{"formula": "PtLi2O3", "sg": "C2/m", "case": "at 15 GPa", "xc": "TASK", "theoretical band gap [eV]": 2.79, "experimental value": "PtLi2O3 (C2/m) at ambient pressure: band gap = 2.3 eV (UV-visible reflectance)"}
{"formula": "Cu2TlAlS4", "sg": "I-4", "xc": "DFT (r2SCAN)", "theoretical band gap [eV]": 0.36}
{"formula": "Ta2Ni4Al3Ga3", "sg": "I4/mmm", "case": "on the lattice of V2Ni4Al3Ga3", "xc": "DFT (PBEsol)", "theoretical band gap [eV]": 0.00}
{"formula": "InScTe2", "sg": "C2/m", "xc": "BEEF-vdW", "theoretical band gap [eV]": 0.00}
{"formula": "AgLi3Ge2O6", "sg": "P21", "xc": "hybrid DFT (HSE06)", "theoretical band gap [eV]": 2.97}
{"formula": "Al4TaY", "sg": "F-43m", "xc": "HISS", "theoretical band gap [eV]": 0.00}
{"formula": "Cu3PS4", "sg": "Pmn21", "case": "-1% biaxial strain in the (010) plane", "xc": "hybrid DFT (HSE06)", "theoretical band gap [eV]": 2.30}
{"formula": "Ta2NbRu6Pt3", "sg": "C2/m", "case": "at 6 GPa", "xc": "WC", "theoretical band gap [eV]": 0.00}
{"formula": "Y6AlCr2N3", "sg": "C2/m", "xc": "DFT (LDA)", "remark": "not the ground state", "theoretical band gap [eV]": 0.00}
{"formula": "Ir2CuAl4", "sg": "R-3m", "case": "+0.75% shear strain between [1-100] and [11-20]", "xc": "hybrid DFT (HSE06)", "theoretical band gap [eV]": 0.00}
{"formula": "Ca4GeTe5", "sg": "I4", "xc": "DFT (r2SCAN)", "theoretical band gap [eV]": 2.13}
{"formula": "ordered CsGaBr0.5Cl2.5", "sg": "P1", "xc": "hybrid DFT (HSE06)", "theoretical band gap [eV]": 4.78}